r2SCAN predicts that Zn3HgTe4 (R3m) has a volume per atom of 30 Å3/atom.

PET-OMat-S (machine-learned potential) gives CaCd2Zn2Te5 (Imm2) a volume per atom of 35 Å3/atom.

rVV10 gives PtPbS₂Se (C2/m, No. 12) a volume per atom of 26 Å3/atom.

SCAN+rVV10 gives AuCuHgSnS₄ (I4̄, No. 82) a volume per atom of 22 Å3/atom.

LDA predicts that TiFe₂Pb (Fm3̄m, No. 225) has a volume per atom of 13 Å3/atom.

HSE06+D3(BJ) gives PdNO₂F₆ (Cmmm, No. 65) (1.5 GPa) a volume per atom of 12 Å3/atom.

Measurements on unstrained BaSi2 (P6/mmm) find a volume of 26.87 Å³/atom (diffraction). MACE-MPA-0 (machine-learned potential) gives barium disilicide (P6/mmm, No. 191) (under uniaxial strain of -0.5% in the [112̄0] direction) a volume per atom of 26 Å3/atom.

r2SCAN predicts that CdAl₄As₄S (R3m, No. 160) (-0.75% (0001) biaxial strain) has a volume per atom of 23 Å3/atom.

In experiments on LaSF (P4/nmm), the volume is 19.09 Å³/atom (diffraction). r2SCAN gives PbFCl-type lanthanum fluoride sulfide a volume per atom of 19 Å3/atom.

r2SCAN predicts that K₂AlInTe₄ (I4̄2m, No. 121) has a volume per atom of 34 Å3/atom.

HSE06 gives Hf₂Ge (I4/mcm, No. 140) a volume per atom of 19 Å3/atom.

PBEsol gives CGeSi₄ (Cm, No. 8) a volume per atom of 17 Å3/atom.

HSE06 predicts that WPt₂ (Immm, No. 71) (8 GPa) has a volume per atom of 15 Å3/atom.

Experiment gives BaCdO2 (Pnma) a volume of 16.86 Å³/atom (diffraction). PBEsol0+SOC gives BaCdO2 (P3121) a volume per atom of 19 Å3/atom.

r2SCAN gives Ti₂Rh₂AsP (P4̄m2, No. 115) a volume per atom of 16 Å3/atom.

In experiments on unstrained SiC (R3m), the volume is 10.35 Å³/atom (diffraction). PET-MAD-S 1.6 (machine-learned potential) gives 4H-silicon carbide (P6₃mc, No. 186) (+1% (101̄0) biaxial strain) a volume per atom of 11 Å3/atom.

r²SCAN+D3(BJ)-ATM predicts that TaMo5 (Cmmm) (at 15 GPa) has a volume per atom of 15 Å3/atom.

r²SCAN+SOC gives RuAl₇ (Fmmm, No. 69) a volume per atom of 15 Å3/atom.

HSE06 gives NaAuH₂ (R3̄m, No. 166) a volume per atom of 15 Å3/atom.

PBEsol gives CdAlAsSe (R3m, No. 160) (-2% (0001) biaxial strain) a volume per atom of 25 Å3/atom.

PET-MAD-S 1.6 (machine-learned potential) gives Li₂ScTlS₂Se₂ (P1, No. 1) (under uniaxial strain of -2.25% in the [010] direction) a volume per atom of 25 Å3/atom.

PBEsol predicts that ZrTi₂Ga₄ (I4/mmm, No. 139) has a volume per atom of 16 Å3/atom.

PET-OMAD-S (machine-learned potential) predicts that AuZn5 (P-62m) (at 5 GPa) has a volume per atom of 14 Å3/atom.

As measured, unstrained ScCuO2 (R-3m) has a volume of 12.75 Å³/atom (diffraction). vdW-DF3-opt1 gives delafossite ScCuO₂ (R3̄m, No. 166) (+1.5% (112̄0) biaxial strain) a volume per atom of 13 Å3/atom.